Computed values

Calculations on NaYSnTe$_3$ [#44] with r2SCAN+rVV10 yield a bulk modulus of 38 GPa.
With r2SCAN, we obtain for a (001)-oriented TlBi surface [#11] a work function of 3.60 eV.
With HSE06 with spin-orbit coupling where it matters, averaged at 300 K, over all directions, we obtain for In$_4$S$_3$ [#58] (carriers: holes) a mean hole mass in HSE06 of 0.38 mₑ.
In experiments on Bi2O2(TeO3) (Aem2), the band gap is 3.21 eV. Calculations on Bi2O2(TeO3) [Cm] with HSE06 yield a calculated band gap of 2.96 eV.
With r2SCAN+U, we obtain for NbVO5 [P21/c] (remark: without LO-TO splitting) a highest zone-center phonon frequency of 1040 cm⁻¹.
Calculations on NiF$_2$ [#60] with HSE06 yield a net magnetic moment of 0.00 μB per atom.
Calculations on ZrNH [#216] with r2SCAN, without spin-orbit coupling, at 300 K yield a density-of-states mass of the electrons of 2.92 mₑ and a density-of-states mass of the holes of 5.26 mₑ.
With Boltzmann equation in r2SCAN, with Pd's mass set to 60, we obtain for Cu$_3$NiPd$_2$O$_6$ [#53] (temperature: 300, mass of: Pd, mass: 60.0) a mean width of the phonons, as a share of their frequency, at 300 K by the Boltzmann equation in r2SCAN, with one element's mass changed of 0.56 %, a share of the lattice thermal conductivity that is tunnelling between modes at 300 K by the Boltzmann equation in r2SCAN, with one element's mass changed of 1.82 %, a share of the heat-carrying phonons' scattering that is by four-phonon collisions at 300 K by the Boltzmann equation in r2SCAN, with one element's mass changed of 7.7 % and a free path beyond which half of the heat is carried at 300 K by the Boltzmann equation in r2SCAN, with one element's mass changed of 152.4 nm.